{"formula": "C4 Ge2 Si5 Zr1", "sg": "Pmm2, No. 25", "xc": "AM05", "remark": "doubtful: it includes the strain energy of another functional's geometry", "ΔEf [eV/atom]": 0.17}
{"formula": "MgNb2O6", "sg": "P42/mnm", "lab value": "MgNb2O6 (Pbcn): formation enthalpy = -2576 kJ/mol (powder, DSC heat of reaction of MgO with Nb2O5)", "xc": "MACE-MPA-0 (machine-learned potential)", "ΔEf [eV/atom]": -2.78}
{"formula": "Ag1 P2 Ta1", "sg": "R-3m, No. 166", "case": "at 10 GPa", "xc": "GGA-PBE", "⟨vF⟩ [10⁵ m/s]": 4.114}
{"formula": "NiClI", "case": "sheet", "xc": "GGA-PBE", "remark": "doubtful", "E_vac − E_VBM [eV]": 4.70}
{"formula": "NbTe2", "case": "sheet, on the lattice of MoTe2", "xc": "GGA-PBEsol", "work function [eV]": 4.93}
{"formula": "As7 Ga8 P1", "sg": "Pm, No. 6", "xc": "GGA-PBE", "a [angstrom]": 7.001, "b-axis lattice constant [angstrom]": 4.043, "lattice constant c [angstrom]": 13.40, "crystal density [g/cm^3]": 4.948, "avg. NN distance rNN [angstrom]": 2.461, "∠(a, c) of the conventional cell [deg]": 100.0}
{"formula": "In6P5As", "sg": "P-4m2", "xc": "SevenNet-0 (machine-learned potential)", "remark": "without LO-TO splitting", "ω_max(Γ) [cm⁻¹]": 307}
{"formula": "F2 Ge1 N2 Si1", "sg": "Cmmm, No. 65", "xc": "LDA", "V/N [A^3/atom]": 9.8}
{"formula": "In1 Li1 O1", "sg": "P4/mmm, No. 123", "xc": "GGA-PBE", "V/N [A^3/atom]": 13.8}
{"formula": "Ge6 Ni2 Ru1", "sg": "P-3m1, No. 164", "xc": "PET-OMat-S (machine-learned potential)", "V/N [A^3/atom]": 16.2}
{"formula": "Al1 Ta3", "sg": "Pm-3n, No. 223", "xc": "AM05", "D(E) averaged from about 0.2 eV below to about 0.2 eV above EF [states/eV per atom]": 1.411}
{"formula": "Co1 Ru7", "sg": "Amm2, No. 38", "case": "uniaxial [001] strain of +1%, laterally clamped", "xc": "PET-OMat-S (machine-learned potential)", "strain energy Es [meV atom⁻¹]": 2.066, "tension-positive uniaxial stress [GPa]": 4.825}
{"formula": "Al1 Na1 Si1", "sg": "P4/nmm, No. 129", "case": "cell parameters taken from NaAlGe", "xc": "GGA-PBE", "remark": "doubtful", "D(E) averaged from about 0.2 eV below to about 0.2 eV above EF [states/eV per atom]": 0.131}
{"formula": "hexagonal NiSe", "sg": "P63/mmc, No. 194", "case": "+2% (11-20) biaxial strain, out-of-plane dimension fixed", "xc": "vdW-DF-cx", "calculated band-gap energy [eV]": 0.00}
{"formula": "Ga2 Ni1 Pt1", "sg": "P4/mmm, No. 123", "xc": "GGA-PBEsol", "V/N [A^3/atom]": 13.3}
{"formula": "As2 In4 N1 P1", "sg": "R3m, No. 160", "xc": "MACE-MPA-0 (machine-learned potential)", "V/N [A^3/atom]": 25.1}